Calculated properties

Calculations on GdRbS2 in R-3m with r2SCAN yield a highest zone-centre vibration of the computed cell of 266.5 cm⁻¹ and a largest spin moment on one atom of 7.003 μB.

With r2SCAN, we obtain for Mg2BeHg3Te6 in P3m1 a mean electron mass of 0.05 electron masses.

Experiment gives unstrained As2Te3 (C2/m) a volume of 28.35 Å³/atom (300 K, diffraction). With rVV10, we obtain for α-As2Te3 in C2/m (-2% biaxial strain in the (001) plane) a volume of 30 Å³ per atom.

Calculations on SrYAl4 in F-43m (-0.5% biaxial strain in the (110) plane) with HSE06 yield a density of states within about 0.2 eV of the Fermi level of 0.464 states/eV per atom, an energy relative to the unstrained cell of 0.537 meV/atom and a mean in-plane stress, positive in tension of -0.771 GPa.